Calculated properties

* ZrSeTe, nanosheet, +2% uniaxial strain in its plane, at right angles to a shortest lattice vector, other dimensions held: WC calculated band gap 0.00 eV
* antiperovskite Ca₃NBi [Pm3̄m]: HSE06@PBE calculated band gap 1.32 eV
* In₂PAs [P4̄m2], +1.5% uniaxial strain along [001]: B3LYP calculated band gap 1.03 eV
* InAlN₂ [P3m1]: DFT (PBE) calculated band gap 0.62 eV; vs measured: Al0.5In0.5N (alloy, wurtzite, P63mc): optical gap = 2.56 eV (film, sputtered on sapphire, degenerate n-type 10^20-10^21 cm-3, Burstein-Moss shifted)
* Cs₂Ni₂Cl₃I₃ [Cm], +1% uniaxial strain along [001]: HSE06 hybrid DFT calculated band gap 2.83 eV
* SiGe [P-3m1]: HSE03 calculated band gap 0.62 eV; vs measured: Si0.5Ge0.5 (alloy, amorphous): optical gap = 1.43 eV (film, hydrogenated a-Si,Ge:H, about 50 at.% Ge, magnetron sputtered, Tauc plot)
* LaTaO₄ [Cmc2₁], +1.5% biaxial strain in the (001) plane: HSE06@PBE calculated band gap 5.13 eV
* Ba₂YTaO₆ [P4/mmm]: HSE06@PBE calculated band gap 4.34 eV; vs measured: Ba2YTaO6 (Fm-3m): band gap = 4.6 eV (powder, diffuse reflectance)
* LiAlPtSn [F-43m]: WC calculated band gap 0.00 eV
* 2H-SiC [P63mc], -3% uniaxial strain along [1-100], other dimensions held: GW (G0W0@LDA) calculated band gap 2.91 eV; vs measured: unstrained SiC (2H, P63mc): band gap = 3.33 eV
* K₂SrSnCl₆ [P4/mmm]: DFT-LDA calculated band gap 1.58 eV
* TaWMo2P4 [Cm], +2% biaxial strain in the (100) plane: DFT (PBE) calculated band gap 0.00 eV
* Ba₂LaSbO₆ [R3̄]: GW (G0W0@PBE) calculated band gap 5.52 eV
* TiO₂ [Pnma]: r2SCAN meta-GGA calculated band gap 3.39 eV; vs measured: TiO2 (TiO2(B)): band gap = 3.0 eV (n-type)
* In₄TeSeS₂ [P3m1]: HSE06@PBE calculated band gap 0.82 eV
* WTe₂, nanosheet: DFT (PBEsol) calculated band gap 1.20 eV
* Ca₂NH [P3̄m1], on the lattice of Ca2NF: GW (G0W0@PBEsol) calculated band gap 2.57 eV
* Zn2ZrTiO6 [R-3], R-3 order with 100% unlike pairs: DFT-LDA calculated band gap 3.04 eV
* TaWC₂ [C2/m], +4.5% shear strain between [001] and [010]: r2SCAN meta-GGA calculated band gap 0.00 eV
* KCrAs₂O₇ [C2]: DFT (PBEsol) calculated band gap 1.30 eV
* Ga₂TeSe, nanosheet, -0.5% biaxial strain in its plane: r2SCAN meta-GGA calculated band gap 1.77 eV
* Hf2Ti3B2C3 [Cm], -1% biaxial strain in the (010) plane: DFT-LDA calculated band gap 0.00 eV
* MgCdSe₂ [R3m], +1% biaxial strain in the (10-10) plane, other dimensions held: r2SCAN meta-GGA calculated band gap 1.78 eV
* rutile GeO₂ [P4₂/mnm], at 9 GPa: DFT (PBE) calculated band gap 1.82 eV; vs measured: GeO2 (rutile, P42/mnm) at ambient pressure: band gap = 4.6 eV
* Te [P3₂21]: TASK calculated band gap 1.27 eV; vs measured: Te (trigonal): band gap = 0.33 eV (300 K, direct)
* La₂ScAlO₆ [P4/mmm], at 4 GPa: TPSS calculated band gap 3.02 eV
* TiSiO₄ [Cmmm]: r2SCAN meta-GGA calculated band gap 1.59 eV
* TaNbMoP₃ [R3]: AM05 calculated band gap 0.00 eV
* InP: GW (G0W0@PBE) calculated band gap 1.28 eV; vs measured: band gap = 1.34 eV (zincblende, 300 K, direct)
* MoWO₆ [P4/mmm]: DFT (PBE) calculated band gap 0.22 eV
* HfZrTi2O8 [I-4]: DFT (PBE) calculated band gap 3.16 eV
* CsBiMo2O8 [P-3m1]: DFT (PBEsol) calculated band gap 3.48 eV